r2SCAN+D3(BJ) run on ScAgP₂S₆ [P3̄1c] finished: volume = 21.0 Å3/atom [experiment: volume = 21.28 Å³/atom (diffraction)]
MACE-MPA-0+D3(BJ) (machine-learned potential) run on Sb₂SSeI₂ [Pmc2₁] finished: formation enthalpy = -0.53 eV atom⁻¹
PET-MAD-S 1.6 (machine-learned potential) run on Mo₃InSe₃ [P6₃/m], (0001) face, 11.2 Å thin film finished: surface formation energy = 0.96 J m-2
HSEsol run on TiGeO₄ [Pmn2₁], (100) face, 5.8 Å thin film finished: calculated energy gap = 4.59 eV
HSE03 run on TiZrS4 [P3m1], neutral S vacancy (site 3 of 4), 24-atom cell finished: highest spin moment of any atom = 0.608 μB
HSE06 run on Sn₄S₅Se₃ [Pm] finished: calculated energy gap = 1.48 eV [experiment: SnS1.25Se0.75 (alloy, P-3m1): optical gap = 1.71 eV (300 K, piezoreflectance)]
PBE run on Fe₂Co₂PtNi [P4/mmm], (110) face, 6.1 Å thin film finished: mean distance to the closest neighbouring atom = 2.430 Å, film thickness t from the outermost nuclear positions = 4.160 Å, shortest nearest-neighbor distance = 2.370 Å
PBE+D3(BJ) run on MnCo₂O₆ [C2/m] finished: volume = 10.4 Å3/atom
r2SCAN run on BaSrTa₂O₆ [P4/mmm], chlorine substituting for oxygen (ClO) (site 1 of 3), 1/24 substitution finished: near-Fermi-level density of states (DOS, window half-width ≈ 0.4 eV) = 0.254 states/eV per atom
PBE0 run on gamma-Si₃N₄ finished: calculated maximum gap around the Fermi energy = 5.419 eV, calculated occupied-unoccupied gap = 5.419 eV [experiment: band gap = 4.8 eV (cubic spinel, powder, soft X-ray absorption and emission spectroscopy)]
LDA run on W₂MoSi₆ [C2/m], neutral missing tungsten atom (VW), 27 atoms per supercell, pure elements as reference (remark: doubtful: it includes the strain energy of another functional's geometry) finished: energy of formation = 3.55 eV
GFN1-xTB (tight binding) run on TiS [P-6m2] finished: near-Fermi-level density of states (DOS, window half-width ≈ 0.4 eV) = 2.367 states/eV per atom